Computed values

Crystal & Symmetry & Case & Theory & Remark & Calculated band gap [eV] & measured \\
\hline
Ti2Nb3N5 & I4/mmm & (110) surface, 8.6 Å film & HSEsol & - & 0.00 & - \\
CsBeBr3 & Cmc21 & (010) surface, 21.4 Å film & TM & doubtful: the cells may differ in a second way, such as a distortion that only some of them made, so their differences needn't come from the stated change & 4.59 & - \\
Zr$_3$Ti$_2$C$_4$N & Imm2 & - & r2SCAN & - & 0.00 & - \\
SrGeOSe$_2$(100) slab & P2$_1$2$_1$2$_1$ & 4.6 Å film & r2SCAN & - & 2.79 & bulk SrGeOSe2 (P212121): band gap = 3.16 eV (UV-vis diffuse reflectance) \\
VP(110) slab & I4$_1$md & 13.3 Å film & r2SCAN & - & 0.00 & - \\
MgFe6Ge4 & R-3m & (10-11) surface, 8.4 Å film & PBEsol+DMFT & - & 0.00 & - \\
V$_2$Bi & I4/mmm & - & r2SCAN & - & 0.00 & - \\
RhNi3 & Pm-3m & (111) surface, 8.2 Å film & HSEsol & - & 0.00 & - \\
Ti$_2$Nb$_2$In & - & (010) surface slab, about 11 Å thick (on the ordered crystal's own axes) & HSE06 & - & 0.00 & - \\
SrMg$_2$Bi$_2$ & C2/m & - & HSE06 & - & 0.53 & - \\
Ti$_2$Mo$_3$Si$_3$(100) slab & Ibam & 9.6 Å film & HSE06 & - & 0.00 & - \\
HfMoSb4 & Cm & (010) surface, 5.4 Å film & LDA & - & 0.00 & - \\
Sc$_5$NO$_5$(100) slab & C2/m & 9.4 Å film & HSE06 & - & 0.00 & - \\
Ca3Pd2Au & P4/mmm & (110) surface, 9.9 Å film & HSE12 & - & 0.00 & - \\
TiV$_2$Mo(110) slab & F-43m & 4.3 Å film & HSEsol+SOC & - & 0.00 & - \\
MnRh$_5$Cu$_2$(100) slab & I4/mmm & 5.6 Å film & r2SCAN & - & 0.00 & - \\
Hf$_2$PtGe$_2$(010) slab & C2/m & 8.1 Å film & HSE06 & - & 0.00 & - \\
PbO & P6$_3$mc & - & HISS & - & 2.70 & PbO (α-PbO litharge, tetragonal, P4/nmm): band gap = 1.92 eV \\
ordered Sc$_{0.5}$In$_{0.5}$N(11-20) slab & P3m1 & 7.1 Å film & HSE06 & - & 2.09 & - \\
LiNbFeSn(110) slab & F-43m & 6.5 Å film & PBEsol+DMFT & - & 0.00 & - \\
CsLiZrF$_6$ & P312 & - & BEEF-vdW & - & 6.99 & - \\
ilmenite-type CaSnO$_3$(11-20) slab & - & 11.0 Å film & HSE06 & - & 3.97 & bulk CaSnO3 (R-3): band gap = 4.4 eV (powder, optical absorption) \\
W$_8$Cr & I4/mmm & - & PBEsol & - & 0.00 & - \\
GeO2 & Pna21 & (100) surface, 5.2 Å film & r2SCAN+D3(BJ) & - & 4.24 & bulk GeO2 (rutile, P42/mnm): band gap = 4.68 eV (10 K, optical absorption) \\
Ba$_2$PtAuAl$_4$ & Amm2 & - & HISS & - & 0.00 & - \\
Ta$_2$Mo$_9$(001) slab & P-1 & 13.6 Å film & PBEsol & - & 0.00 & - \\
Li$_4$UO$_5$(110) slab & I4/m & 9.5 Å film & sX-LDA & - & 3.77 & - \\
CaYZn4 & Immm & (100) surface, 4.4 Å film & HSE06 & - & 0.00 & - \\
TaNi4Ga & C2/m & (100) surface, 8.5 Å film & LDA & - & 0.00 & - \\
Mg$_6$SSe$_5$ & C2/m & - & r2SCAN & - & 2.58 & - \\
CdHg$_2$S$_3$(100) slab & I-4m2 & 6.2 Å film & GW (G0W0 from r2SCAN) & - & 2.58 & - \\
BaTiSe$_3$ & P3m1 & - & HSE06 & - & 1.23 & BaTiSe3 (P31c): band gap = 0.2 eV (lowest absorption edge in polarised infrared transmission) \\